In experiments on unstrained WS2 (P63/mmc), the volume is 17.68 Å³/atom (diffraction). According to MACE-MPA-0+D3(BJ) (machine-learned potential), 2H-WS2 [No. 194] (-0.75% biaxial strain in the (0001) plane) has a volume of 18 A^3/atom.
At the HSE06 hybrid DFT level, BaKP [No. 216] shows a Poisson's ratio (Hill) of 0.290, a longitudinal sound speed in the polycrystalline material of 3.770 km/s, an aggregate shear-wave velocity V_S of 2.049 km/s and a Debye temperature Θ_D from the average sound velocity of 204.2 K.